Simulation summary

crystal	symmetry	system	method	result	experiment
AgH₂InP₂Sr₂	Pmna	-	DFT (r2SCAN)	density 4.88 g cm⁻³; E_coh 3.20 eV atom⁻¹	-
(10-13)-oriented Ni₃Ti surface	P6₃/mmc	spin polarisation off	DFT (r2SCAN)	E_surf 2.6 J/m²	-
Si3As4O12	P1	(001) surface	r²SCAN+rVV10	E_surf 0.4 J/m²	-
B₃CaO₇Sc	P2₁	temperature: 300	DFT (r2SCAN)	c-axis lattice thermal conductivity at room temperature from the Boltzmann transport equation with r2SCAN 10.98 W/mK	-
BiHf₂Ir₂PtScSnTe	Imm2	-	DFT (r2SCAN)	density 12.34 g cm⁻³; E_coh 5.87 eV atom⁻¹	-
O₆TaTiV	P4₂nm	-	hybrid DFT (HSE06)	calculated band gap Eg 2.5 eV	-
MgS₈SbSc₃Zn	Pmm2	-	hybrid DFT (HSE06)	calculated band gap Eg 1.2 eV	-
GeMg₈Sb	P4mm	spin-orbit: if heavy	the Boltzmann equation for a metal (on r²SCAN's electron-phonon coupling, with PBEsol's spin-orbit correction)	phonon contribution to the electrical resistivity at room temperature at the r2SCAN level, with any spin-orbit coupling (SOC) correction included 12.41 μΩ-cm; electron-phonon resistivity at room temperature along the direction of highest conductivity 9.29 μΩ-cm; maximum-to-minimum directional resistivity ratio 4.07; r2SCAN electron mean free path at room temperature, including any spin-orbit correction 18.5 nm; r2SCAN Drude scattering time τ of electrons at room temperature, including any SOC correction 20.2 fs; r2SCAN resistivity of a square wire of width 8 nm at room temperature, including any spin-orbit correction 24.1 μΩ-cm	-
BiNiO₂₁Pb₆Si₆Tl	R3c	-	DFT (r2SCAN)	formation energy from the elements -2.1 eV atom⁻¹	-
Al₂Ge₂Mg	P-3m1	-	r²SCAN+rVV10	magnetization M 0.0 μB per atom	-
La₂NiO₄	P4₂/ncm	temperature: 300	Boltzmann equation in PET-OMat, on a structure that the potential relaxed and DFT didn't	isotropic average of the lattice thermal conductivity κl at room temperature from MLP-based BTE calculations 2.09 W/mK; largest eigenvalue of the κl tensor at room temperature (MLIP + BTE) 2.12 W/mK; κL along the lowest-κ direction at room temperature (MLIP, BTE) 2.08 W/mK; lattice thermal conductivity anisotropy ratio κ_max/κ_min at room temperature (BTE, machine-learned potential) 1.02; average lattice thermal conductivity without isotope scattering at room temperature from the Boltzmann transport equation with a machine-learned interatomic potential 2.09 W/mK; avg. phonon linewidth/frequency (300 K, BTE, ML potential) 6.12 %	-
Na4TeO5	P-1	-	DFT (r2SCAN)	elastic shear modulus 45 GPa; E 110 GPa	-
In₂LiRh	Fm-3m	-	DFT (r2SCAN)	formation energy from the elements -0.5 eV atom⁻¹	-
DyLaO₅S₂Ti₂	Cmmm	-	r²SCAN, of the electrons alone, at long wavelengths	birefringence Δn 0.013; n 2.494	-
B₆GeNa	Imma	-	MPB, on r²SCAN with the gap of HSE06	short-wavelength limit of anomalous group-velocity dispersion in a waveguide 593 nm	-
ZnBeGeS4	I-4	temperature: 300, grain: 20	Boltzmann equation in PET-MAD, on a structure that the potential relaxed and DFT didn't	off-diagonal share of the lattice thermal conductivity at room temperature in an MLIP-based BTE calculation 1.00 %; τ_4ph⁻¹/τ_tot⁻¹ for heat-carrying phonons at room temperature (machine-learned potential, Boltzmann equation) 5.0 %; phonon mean free path at 50% cumulative lattice thermal conductivity at room temperature (BTE, machine-learning potential) 135.1 nm; lattice thermal conductivity κa at room temperature (Boltzmann transport, ML potential) 14.77 W/mK; lattice thermal conductivity along the b axis at room temperature from the Boltzmann transport equation with a machine-learning potential 14.77 W/mK; c-axis κ_lat at room temperature from Boltzmann transport with a machine-learned force field 14.27 W/mK	-
Yb2OsH6	Fm-3m	temperature: 300	DFT (r2SCAN)	largest principal value of the r2SCAN BTE lattice thermal conductivity tensor at room temperature 8.97 W/mK; isotopically pure average lattice thermal conductivity at room temperature (r2SCAN, BTE) 9.34 W/mK; fractional four-phonon contribution to the inverse lifetime of heat-carrying phonons at room temperature from Boltzmann transport theory at the r2SCAN level 19.0 %; Λ at κ_cum/κL = 0.5 (r2SCAN phonon BTE, 300 K) 57.6 nm; BTE-calculated LTC along the a axis at room temperature using r2SCAN 8.97 W/mK; BTE-calculated b-direction phonon thermal conductivity κph at room temperature in r2SCAN 8.97 W/mK	-
tetragonal TlF	P4/nmm	-	HSE06 with spin-orbit coupling where it matters, at 300 K	valence-band DOS effective mass md* from HSE06 1.62 m₀	-
PdSSn	Pca2₁	-	rev-vdW-DF2	calculated band gap Eg 0.0 eV	-
rhombohedral germanium(II) selenide	-	-	hybrid DFT (HSE06)	calculated direct band gap 0.75 eV	GeSe (orthorhombic layered, Pnma): smallest direct gap 1.21 eV (300 K, photoreflectance)
Al₉Sb₇Te₃	Imm2	-	hybrid DFT (HSE06)	calculated direct band gap 0.36 eV	-
Bi2MgO6	P42/mnm	-	r²SCANh	calculated direct band gap 0.97 eV; calculated band gap in the presence of spin-orbit coupling 1.02 eV; density 7.93 g cm⁻³; ΔE vs. competing phases 21 meV per atom	optical gap 1.8 eV (diffuse reflectance), band gap 1.61 eV (trirutile)
HgZnSnTe4	I-4	temperature: 600, bands: hse06, carriers: electrons, doping: 19	AMSET without the carriers' screening of phonons (r²SCAN's bands fitted to HSE06's, with spin-orbit coupling)	n-type Seebeck coefficient S (10¹⁹ cm⁻³, 600 K, AMSET) -373 μV/K; AMSET-calculated power factor (PF) at 600 K, maximised over electron concentration 16.2 μW/(cm K²); (S²σ)_max along the best-performing axis (n-type, T = 600 K, AMSET) 22.9 μW/(cm K²); n-type power factor anisotropy at 600 K (AMSET, best-axis peak over worst-axis value at the same doping) 7.3; peak dimensionless figure of merit for electron carriers at 600 K with an assumed phonon thermal conductivity κph 0.67	-
LaN₈Sr₃Ti₄	Cmm2	-	r²SCAN, harmonic	lowest zone-center optical phonon frequency from r2SCAN (imaginary modes shown as negative) 67 cm-1; highest Γ-point phonon frequency without LO-TO splitting (r2SCAN) 752 cm-1; lowest cell-doubling phonon frequency (r2SCAN, negative if imaginary) 40 cm-1; largest-magnitude imaginary frequency in the r2SCAN phonon spectrum (shown as negative, 0 if none) 0 cm-1; highest phonon frequency calculated with r2SCAN 759 cm-1; centre of gravity of the r²SCAN vibrational density of states 333 cm-1	-
Hf2GeN4	Fd-3m	(100) surface	DFT (r2SCAN)	WF 4.9 eV	-
N₂Nd₃S	P-3m1	-	DFT (r2SCAN)	energy width ΔE of the transparent range above the lowest plasmon resonance 0.00 eV; bandwidth of hyperbolic dispersion 0.57 eV; CIE 1976 a,b chroma 17; L* value 43; colour coordinate a* 9; b* (yellowness/blueness) -15	-
O₆ScY₃	Ia-3	-	DFT (r2SCAN)	bulk modulus B 153 GPa	-
(102)-oriented Cd₂ClP surface	I-42d	-	r²SCAN+rVV10	E_surf 0.5 J/m²	-
ZnGaAlSiN4	I-4	(101) surface	DFT (r2SCAN)	E_surf 2.8 J/m²	-
IrRu₃	P6₃/mmc	-	DFT (r2SCAN)	average volume per atom 14 Å³/atom	-
O₁₆PbSn₇	Fmmm	-	r²SCAN+rVV10	density 7.32 g cm⁻³; ΔE vs. competing phases 7 meV per atom; E_coh 4.87 eV atom⁻¹	-
SO2	Aea2	-	r²SCAN+rVV10	elastic shear modulus 6 GPa; E 16 GPa	-